Yb3Sn5 (Cmcm): theory against experiment

Volume
- expt.: 26.99 Å³/atom (293 K, diffraction)
- calculated, r2SCAN meta-GGA: 26.42 Å³/atom